First-principles data

Compound  Space group  Method  Remark  Formation enthalpy [eV atom⁻¹]  lab value
SnSi4C5  P3m1  DFT (PBE)  doubtful: it includes the strain energy of another functional's geometry  0.07  -
Pb3HfZr2O9  Cmmm  DFT (PBEsol)  -  -2.51  -
H-phase Ti₂CS  -  DFT (r2SCAN)  -  -1.46  -
Al₁₀WNb  No. 148  WC  doubtful: it includes the strain energy of another functional's geometry  -0.20  -
Cu2ClI  P3m1  DFT (PBEsol)  -  -0.30  -
NbTaSi₂  No. 166  DFT (PBEsol)  -  -0.17  -
Ag3Sn  I4/mmm  DFT (PBEsol)  -  -0.03  Ag3Sn (Pmmn): formation enthalpy = -18.8 kJ/mol, or -0.0486 eV per atom (extrapolated from measurements at 327 to 427 K, at 298 K, by electromotive force measurements)
WSnYbO₆  No. 99  DFT (r2SCAN)  -  -2.41  -
SnRbCsBrI₅  No. 44  DFT (PBEsol)  -  -1.16  -
PtMoSi  No. 216  DFT (PBE)  -  0.06  -
Al3Ge2  P4/mbm  DFT (PBEsol)  doubtful: it includes the strain energy of another functional's geometry  0.13  -
AuGaNCl  R3m  DFT (r2SCAN)  -  0.02  -
ilmenite-type ZnTiO3  R-3  LAK  doubtful: it includes the strain energy of another functional's geometry  -2.76  formation enthalpy = -309.1 kcal/mol (298 K)
NbTi₂VSi₈  No. 38  PET-OMAD-S (machine-learned potential)  -  -0.57  -
Au4Cu2Pd3Sn3  P3m1  MACE-MPA-0 (machine-learned potential)  -  0.02  -
GaCaLiP₂  No. 119  DFT (PBEsol)  -  -0.73  -
W₂MoN₃  No. 139  DFT (PBE)  -  -0.06  -
SnGe₉  No. 160  DFT (PBE)  -  0.02  -
CuInTe2  P4/mmm  PET-MAD-S 1.6 (machine-learned potential)  -  -0.09  CuInTe2 (I-42d): formation enthalpy = -107.1 kJ/mol, or -0.2775 eV/atom
SnAgCa₂  No. 38  DFT (PBEsol)  -  -0.49  -
In₂Sc₂YN₅  No. 2  DFT-LDA  doubtful: it includes the strain energy of another functional's geometry  -1.31  -
Sn₂NiPtTi₂  No. 160  DFT (PBE)  doubtful: it includes the strain energy of another functional's geometry  -0.59  -
NiIrSi₂  No. 31  DFT-LDA  -  -0.69  -
cubic BaTiO3  Pm-3m  DFT (r2SCAN)  -  -3.40  BaTiO3 (P4mm): formation enthalpy = -1659.8 kJ/mol (298 K)
MnO  R-3m  DFT (r2SCAN)  doubtful: it includes the strain energy of another functional's geometry  -1.93  MnO (manganosite, Fm-3m): formation enthalpy = -92 kcal/mol (298 K)
CrTiC  No. 156  DFT (PBE)  -  -0.39  -
Cu₅MgS₃Se₃  No. 156  PET-MAD-S 1.6 (machine-learned potential)  -  -0.44  -
K₄P₃Cl₃  No. 8  DFT (PBE)  -  -1.03  -
ReWCa₂O₆  No. 225  SCAN  doubtful: it includes the strain energy of another functional's geometry  -2.29  -
AlGa₃As₄  No. 7  MS2  doubtful: it includes the strain energy of another functional's geometry  -0.40  -
Pb2MgSe2Te  Immm  DFT (r2SCAN)  -  -0.79  -
Al₈ZrSr  No. 12  DFT (r2SCAN)  -  -0.15  -